rocksalt InN by DFT-LDA -> compression modulus 189 GPa; vs measured: bulk modulus 170 GPa
zinc-blende CuCl (F-43m), started as zinc blende by CHGNet 0.3.0 (machine-learned potential) -> compression modulus 62 GPa; vs measured: bulk modulus 39.3 GPa (sphalerite)
Zn2SSe (R3m) by Stillinger-Weber (force field) -> compression modulus 84 GPa
CdHg2SeTe2 (P3m1) by Stillinger-Weber (force field) -> compression modulus 46 GPa
SrCuOS (Cmcm) by GGA-PBEsol -> compression modulus 63 GPa
ScInGaN₃ (Imm2) by optB88-vdW -> compression modulus 135 GPa
In₃NAs₂ (I4̄m2) by r²SCAN -> compression modulus 74 GPa
TaNbCN (Pmm2) by PET-OMat-S (machine-learned potential) -> compression modulus 301 GPa
ordered Hf₀.₅Zr₀.₅O₂ (I4₁/a) by SevenNet-l3i5+D3(BJ) (machine-learned potential) -> compression modulus 178 GPa
AlN (P6₃/mmc) by PET-MAD-S 1.6 (machine-learned potential) -> compression modulus 248 GPa; vs measured: AlN (wurtzite, P63mc): bulk modulus 209.5 GPa (derived from measured elastic constants)
In₈P₃NAs₄ (R3m) by MACE-MPA-0 (machine-learned potential) -> compression modulus 60 GPa
TlAlPAs (P3m1) by MACE-MPA-0 (machine-learned potential) -> compression modulus 64 GPa
CaAl2ZrO6 (P4/mmm) by MACE-MPA-0+D3(BJ) (machine-learned potential) -> compression modulus 200 GPa
LiAg2Ga (Fm-3m) by GGA-PBEsol -> compression modulus 85 GPa
B2 AlRu by GGA-PBE -> compression modulus 205 GPa; vs measured: bulk modulus 208 GPa
Ga₇BP₈ (Pm) by GFN1-xTB (tight binding) -> compression modulus 75 GPa
fcc Co by GGA-PBE -> compression modulus 213 GPa; vs measured: bulk modulus 187 GPa (fcc)
Sc₂ZnGeO₆ (P6̄m2) by MACE-MPA-0 (machine-learned potential) -> compression modulus 134 GPa
InGaSb2 (P3m1) by GGA-PBE -> compression modulus 40 GPa
TaNb₂C₃ (Immm) by PET-OMat-S (machine-learned potential) -> compression modulus 295 GPa
ordered Ba₀.₅Ca₀.₅HfO₃ (Pmm2) by r²SCAN -> compression modulus 158 GPa
alpha′-Ag₃In by PET-MAD-S 1.6 (machine-learned potential) -> compression modulus 73 GPa
ordered Mg₀.₇₅Cd₀.₂₅ (Pm3̄m) by PBE+U -> compression modulus 39 GPa
Ni₃AuIn₂ (P3̄m1) by MACE-MPA-0 (machine-learned potential) -> compression modulus 135 GPa